Simulation summary

Compound; Symmetry; System; experimental value; Method; Result
monoclinic Te11Cl2; C2; scheme: MBD, parts: molecules; -; PBE+MBD; volume in PBE+MBD 33.34 Å³ per atom
BF3; P41212; scheme: MBD, parts: molecules; BF3 (P-1): volume = 14.54 Å³/atom (diffraction); PBE+MBD; "volume in PBE+MBD 14.87 Å³ per atom; lattice energy in PBE+MBD 24.6 kJ/mol"